Crystal, Symmetry, System, Theory, Remark, Result, observed
bismuth oxytelluride (Bi₂O₂Te), I4/mmm, -, DFT (LDA), -, density of states within about 0.4 eV of the Fermi energy 0.075 states/eV per atom, -
BaSb₂Al₂O₇, R32, "Ga_Al, 1-in-8 replacement", WC, -, calculated widest gap in the density of states around EF 3.280 eV; calculated highest occupied to lowest unoccupied eigenvalue gap 3.280 eV, -
Au₂Y, I4/mmm, "(001)-oriented surface, 17.9 Å slab", DFT (r2SCAN), -, density of states within about 0.2 eV of the Fermi energy 0.510 states/eV per atom, -
Ta3B4, Immm, "Cl substituting for B (9-fold site), 1 in 20", DFT (r2SCAN), -, density of states within about 0.4 eV of the Fermi energy 0.270 states/eV per atom, -
Ti2CuNiAl10, Pm, -, EAM (force field), -, transverse acoustic velocity vT in polycrystalline form 2.839 km s⁻¹; θD from the mean sound velocity 375.1 K, -
strontium zincate (SrZnO₂), Pnma, "(100)-oriented surface, 8.7 Å slab", BEEF-vdW, "doubtful: the cells may differ in a second way, such as a distortion that only some of them made, so their differences needn't come from the stated change", E_vac − E_CBM 4.06 eV, -
PtGe2, -, "(110) film, about 11 Å thick, with Ni for the outermost Pt", rev-vdW-DF2, -, density of states within about 0.2 eV of the Fermi energy 0.368 states/eV per atom, -
ZnHg₂Te₃, I-4m2, "P_Te (next to 4 Hg), 1-in-15 replacement", hybrid DFT (HSE06), -, calculated widest gap in the density of states around EF 0.565 eV; calculated highest occupied to lowest unoccupied eigenvalue gap 0.000 eV, -
La₆Ge₂AsTe₃, P-1, -, MS-B86bl, -, density of states within about 0.4 eV of the Fermi energy 0.274 states/eV per atom, -
Mo2CrRuN4, P3m1, "(11-20) surface, 7.0 Å film", DFT-PBEsol, -, work function 4.48 eV, -
NbZrN₂, P6₃mc, "Hf_Zr, 25% Hf-doped", r2SCAN+SOC, -, density of states within about 0.4 eV of the Fermi energy 0.355 states/eV per atom, -
C15 Cr₂Nb, -, "Ir_Cr, 1-in-16 replacement", SCAN, doubtful: it includes the strain energy of another functional's geometry, substitution energy E_sub -1.38 eV, -
Bi₂RuLiO₆, R3, -, DFT (LDA), "not the ground state; doubtful: the moment doesn't fit the electron count, so bands are partly filled on this k-mesh", largest on-site spin moment 1.090 μ_B, -
CrMn₂GeS₆, R3, "neutral V_Mn (site 1 of 2), 30-site supercell, all Δμ = 0 relative to the elemental phases", MACE-MPA-0 (machine-learned potential), -, defect formation energy 1.73 eV, -
TcCs₂Br₄I₂, I4/mmm, "(100)-oriented surface, 3.9 Å slab", DFT-PBEsol, -, surface formation energy 0.13 J m⁻², -
ScTe₄, P4/mcc, "(100)-oriented surface, 12.6 Å slab", DFT-PBEsol, -, ionisation energy 5.05 eV, -
RhMo₂Ta₃, Cmmm, "(010)-oriented surface, 20.1 Å slab", DFT (r2SCAN), -, density of states within about 0.2 eV of the Fermi energy 0.646 states/eV per atom, -
CuSnSb2, I-42d, "(110) surface, 4.3 Å film", r2SCAN+SOC, -, surface formation energy 0.49 J m⁻², -
A-type lutetium sesquioxide, -, -, DFT (r2SCAN), -, bulk elastic modulus 166 GPa, "Lu2O3 (Ia-3): bulk modulus = 144 GPa (powder, equation of state)"
Zr2InN, R-3m, -, vdW-DF3-opt2, doubtful: it includes the strain energy of another functional's geometry, E_f -1.19 eV/atom, -
Ca2NiN2, I4/mmm, "Pd substituting for Ni, 1 in 6", GAM, -, largest on-site spin moment 0.957 μ_B, -
Sn6SSe5, C2/m, -, SCAN+rVV10, doubtful: it includes the strain energy of another functional's geometry, E_f -0.38 eV/atom, -
BaIrO3, C2/c, "Bi substituting for Ba (10-fold site), 1 in 6", optB88-vdW, doubtful: it includes the strain energy of another functional's geometry, substitution energy E_sub 4.99 eV, -
CuPd₆As, I4/mmm, -, PET-MAD-S 1.6 (machine-learned potential), without LO-TO splitting, highest optical phonon frequency at Γ 225 cm⁻¹, -